DFT results

[BEEF-vdW] perovskite gadolinium scandate, uniaxial strain ε = -3% along [001]: largest local spin magnetic moment μ_spin = 6.759 μB
[DFT (r2SCAN)] Cd6SeTe5 (space group Pmm2, No. 25): formation enthalpy = -0.59 eV atom⁻¹
[PET-OMat-S (machine-learned potential)] AuCuInGaTe2Se2 (space group P1, No. 1): formation enthalpy = -0.32 eV atom⁻¹
[hybrid DFT (HSE06)] LuTi2AlGa3 (space group Fmm2, No. 42): formation enthalpy = -0.55 eV atom⁻¹
[r²SCAN+D3(BJ)-ATM] ScAsO3 (space group R3m, No. 160): harmonic mean of the directional hole effective masses = 1.847 m₀
[DFT (r2SCAN)] YSc3In2N6 (space group P3m1), +3% biaxial strain in the (10-10) plane: lowest zone-centre optic mode frequency (negative when imaginary) = 62.56 cm⁻¹
[DFT (r2SCAN)] post-perovskite calcium tin oxide, ε = +2% along [100], all other strain components zero: lowest zone-centre optic mode frequency (negative when imaginary) = 87.80 cm⁻¹, ε∞ (isotropic average) = 3.963, static refractive index n(0) averaged over directions = 1.991
[AM05] Ga3B4P7 (space group I-4m2, No. 119), external pressure of 6 GPa: calculated electronic band gap = 0.20 eV
[DFT (r2SCAN)] Ag2HgSiS2Se2 (space group Fmm2): harmonic mean of the directional hole effective masses = 0.682 m₀
[PET-MAD-S 1.6 (machine-learned potential)] LiAuP2 (space group C2/m): arithmetic mean of the Voigt and Reuss shear moduli = 27.58 GPa, Hill-averaged Young's modulus = 68.27 GPa, VRH Poisson's ratio = 0.238, polycrystalline longitudinal sound velocity = 3.718 km/s, vt (polycrystal) = 2.181 km/s, Debye temperature ΘD from the average sound velocity = 269.6 K
[DFT-PBEsol] V2Co3 (space group I4/mmm), at 16 GPa: magnetic moment per atom = 0.35 μB/atom
[hybrid DFT (HSE06)] Th3P4-type hafnium(IV) nitride, uniaxial strain ε = -1.5% along [110] (remark: without LO-TO splitting): highest-frequency Γ mode without LO–TO splitting = 712 cm⁻¹
[DFT (LDA)] white tin (tin) (remark: without LO-TO splitting): highest-frequency Γ mode without LO–TO splitting = 130 cm⁻¹; vs expt.: highest zone-centre phonon = 125.1 cm⁻¹ (beta-Sn, body-centred tetragonal, 300 K, Raman scattering)
[DFT (r2SCAN)] Nb3Cu2 (space group I4/mmm, No. 139), external pressure of 4 GPa: density of states N(E) averaged over approximately EF ± 0.2 eV = 0.577 states/eV per atom
[DFT (r2SCAN)] Li3H3I2ClBr3 (space group Cm), +1% biaxial strain in the (001) plane: static relative permittivity = 5.0
[DFT (r2SCAN)] Ca2ThS4 (space group Cmmm, No. 65): atomic volume = 27.5 Å³/atom